DFT results

Compound; Space group; System; lab value; Method; Remark; Result
cubic antiperovskite IK3O; -; -; -; r²SCAN; doubtful: it includes the strain energy of another functional's geometry; formation energy -1.5 eV/atom
β-Sn; I41/amd, no. 141; (001) in-plane biaxial strain of +1%; unstrained Sn (I41/amd): volume = 27.05 Å³/atom (diffraction); r²SCAN; -; volume 28 Å³/atom
scandium aluminum nitride ScAlN2; P-4m2, no. 115; -; -; PBEsol; -; bulk modulus 169 GPa
zincblende AsGa; F-43m, no. 216; -; band gap = 1.4 eV (cubic, 298 K); PBE0@PBE; -; theoretical band gap 1.9 eV
fcc Ca; -; -; -; PBEsol; -; "density of states within about 0.2 eV of the Fermi level 1.291 states/eV per atom; mean Fermi velocity 3.660 10⁵ m/s; Drude plasma energy (mean over directions) 4.097 eV; resistivity times mean free path, ρλ (mean over directions) 11.90 10⁻¹⁶ Ω m²"
GaHSiSr; P3m1, no. 156; (0001) in-plane biaxial strain of +2%; -; PBE; -; "hole mass (harmonic mean over directions) 0.516 m_e; energy relative to the unstrained cell 6.670 meV/atom; mean in-plane stress, positive in tension 2.905 GPa"
Ta2RhCu intermetallic; I4/mmm, no. 139; -; -; SevenNet-0 (machine-learned potential); without LO-TO splitting; highest zone-center phonon frequency 210 cm-1
β-AlLi; Fd-3m, no. 227; (001) in-plane biaxial strain of +2%; -; PBE; -; "density of states within about 0.2 eV of the Fermi level 0.170 states/eV per atom; mean Fermi velocity 6.059 10⁵ m/s; Drude plasma energy (mean over directions) 3.160 eV; Drude plasma energy (in the basal plane) 3.412 eV; Drude plasma energy (along c) 2.583 eV; resistivity times mean free path, ρλ (mean over directions) 35.32 10⁻¹⁶ Ω m²"